With PBEsol, we obtain for Au1 Pd2 Zn3 in P4/mmm, tetragonal (remark: without LO-TO splitting) a highest phonon wavenumber at q = 0 (without LO–TO splitting) of 207 1/cm.
Calculations on Ge2 Hf1 Mo2 Zr1 in I4mm, tetragonal with MACE-MPA-0 (machine-learned potential) (remark: without LO-TO splitting) yield a highest phonon wavenumber at q = 0 (without LO–TO splitting) of 227 1/cm.
Calculations on Ba2 Zn1 in I4/mcm, tetragonal with PBEsol (remark: without LO-TO splitting) yield a highest phonon wavenumber at q = 0 (without LO–TO splitting) of 100 1/cm.
Calculations on Ac1 Cu1 O1 Te1 in P4/nmm, tetragonal ((001) biaxial strain, ε = +2%) with PBEsol (remark: without LO-TO splitting) yield a highest phonon wavenumber at q = 0 (without LO–TO splitting) of 381 1/cm.
With PET-OMAD-S (machine-learned potential), we obtain for Ga1 Mg1 O4 Sc1 in Imma, orthorhombic (remark: without LO-TO splitting) a highest phonon wavenumber at q = 0 (without LO–TO splitting) of 683 1/cm.
Calculations on Cd4 Hg1 S4 Se1 in R3m, rhombohedral with Stillinger-Weber (force field) (remark: without LO-TO splitting) yield a highest phonon wavenumber at q = 0 (without LO–TO splitting) of 377 1/cm.
With HSE06, we obtain for Al1 Mo1 Si1 in Fdd2, orthorhombic (remark: without LO-TO splitting) a highest phonon wavenumber at q = 0 (without LO–TO splitting) of 457 1/cm.
Calculations on Fr2 I6 In1 Sc1 in Fm-3m, cubic (cell parameters taken from Fr2YInI6) with r²SCAN+D3(BJ)-ATM (remark: without LO-TO splitting) yield a highest phonon wavenumber at q = 0 (without LO–TO splitting) of 185 1/cm.
With PBEsol, we obtain for Cu2 Ge1 Mn1 S2 Te2 in Fmm2, orthorhombic (remark: without LO-TO splitting) a highest phonon wavenumber at q = 0 (without LO–TO splitting) of 310 1/cm.
Calculations on In1 Rh2 Zn1 in Fm-3m, cubic with r2SCAN (remark: without LO-TO splitting) yield a highest phonon wavenumber at q = 0 (without LO–TO splitting) of 207 1/cm.
With PBEsol, we obtain for Al1 Zn7 in P-6m2, hexagonal (remark: without LO-TO splitting) a highest phonon wavenumber at q = 0 (without LO–TO splitting) of 315 1/cm.
Calculations on Ag1 Br3 in R-3m, rhombohedral with BEEF-vdW (remark: without LO-TO splitting) yield a highest phonon wavenumber at q = 0 (without LO–TO splitting) of 161 1/cm.
With r²SCAN+D3(BJ), we obtain for alpha-quartz GeO2 ((0001) biaxial strain, ε = +3%) (remark: without LO-TO splitting) a highest phonon wavenumber at q = 0 (without LO–TO splitting) of 948 1/cm. As measured, unstrained GeO2 (P3121) has a highest zone-centre phonon of 960 cm⁻¹ (Raman).
Calculations on Cl1 Ga1 in C2/m, monoclinic ([100]–[010] shear strain: +1.2%) with MACE-MPA-0+D3(BJ) (machine-learned potential) (remark: doubtful: it relaxed to a cell whose proportions differ from the given one's by over 8%; without LO-TO splitting) yield a highest phonon wavenumber at q = 0 (without LO–TO splitting) of 327 1/cm.
Calculations on In4 Ni1 Pd2 in R-3m, rhombohedral (cell parameters taken from Pd2NiSn4) with MACE-MPA-0 (machine-learned potential) (remark: without LO-TO splitting) yield a highest phonon wavenumber at q = 0 (without LO–TO splitting) of 179 1/cm.
With HSE06, we obtain for Cd2 Hg2 Mg1 Se5 in I-4m2, tetragonal (uniaxial [110] strain of -1.2%) (remark: without LO-TO splitting) a highest phonon wavenumber at q = 0 (without LO–TO splitting) of 297 1/cm.
Calculations on In4NP2As in R3m (at 6 GPa) with PBEsol (remark: without LO-TO splitting) yield a highest phonon wavenumber at q = 0 (without LO–TO splitting) of 520 1/cm.
Calculations on Cs1 F6 Os1 in R-3, rhombohedral with HSE06 (remark: without LO-TO splitting) yield a highest phonon wavenumber at q = 0 (without LO–TO splitting) of 692 1/cm.
With HISS, we obtain for Ca1 N2 Ta1 in R-3m, rhombohedral (remark: without LO-TO splitting) a highest phonon wavenumber at q = 0 (without LO–TO splitting) of 666 1/cm.
With PBEsol, we obtain for A15 V3Sn in Pm-3n, cubic (remark: without LO-TO splitting) a highest phonon wavenumber at q = 0 (without LO–TO splitting) of 264 1/cm.
With PBEsol, we obtain for Ag1 Al1 Zn2 in I-4m2, tetragonal (remark: without LO-TO splitting) a highest phonon wavenumber at q = 0 (without LO–TO splitting) of 234 1/cm.
With PBEsol, we obtain for Mo4 Pt1 in R-3m, rhombohedral (remark: without LO-TO splitting) a highest phonon wavenumber at q = 0 (without LO–TO splitting) of 242 1/cm.
Calculations on C2 Ga1 Nb4 Zn1 in P-6m2, hexagonal with SevenNet-0 (machine-learned potential) (remark: without LO-TO splitting) yield a highest phonon wavenumber at q = 0 (without LO–TO splitting) of 607 1/cm.
With EAM (force field), we obtain for Mg1 Pt5 in Cmmm, orthorhombic (uniaxial [100] strain of -0.75%) (remark: without LO-TO splitting) a highest phonon wavenumber at q = 0 (without LO–TO splitting) of 374 1/cm.
With SevenNet-0 (machine-learned potential), we obtain for ordered PbSe0.8Te0.2 in R-3m, rhombohedral (remark: without LO-TO splitting) a highest phonon wavenumber at q = 0 (without LO–TO splitting) of 136 1/cm.
With r²SCAN+D3(BJ), we obtain for beta-SeO2 in Pmc21, orthorhombic ((001) biaxial strain, ε = +1.6%) (remark: without LO-TO splitting) a highest phonon wavenumber at q = 0 (without LO–TO splitting) of 936 1/cm.
Calculations on Cr8N in Fm-3m with r2SCAN (remark: without LO-TO splitting) yield a highest phonon wavenumber at q = 0 (without LO–TO splitting) of 669 1/cm.
Calculations on Cu2ZnSnS2Se2 in C2 with SevenNet-l3i5 (machine-learned potential) (remark: without LO-TO splitting) yield a highest phonon wavenumber at q = 0 (without LO–TO splitting) of 295 1/cm.
Calculations on Cd1 F6 Sn1 in P312, trigonal (cell parameters taken from MgSnF6) with r²SCAN+D3(BJ) (remark: without LO-TO splitting) yield a highest phonon wavenumber at q = 0 (without LO–TO splitting) of 649 1/cm.
Calculations on Hf1 Mo1 Se2 Te2 in P-6m2, hexagonal with LDA (remark: without LO-TO splitting) yield a highest phonon wavenumber at q = 0 (without LO–TO splitting) of 319 1/cm.
Calculations on Cd1 Pb1 Sb4 Sn2 in I-4, tetragonal (under biaxial strain of +1.6% in the (001) plane, other dimensions fixed) with r2SCAN (remark: without LO-TO splitting) yield a highest phonon wavenumber at q = 0 (without LO–TO splitting) of 163 1/cm.
Calculations on cubic MnZrF6 ((001) biaxial strain, ε = +1%) with HSE06 (remark: without LO-TO splitting) yield a highest phonon wavenumber at q = 0 (without LO–TO splitting) of 631 1/cm.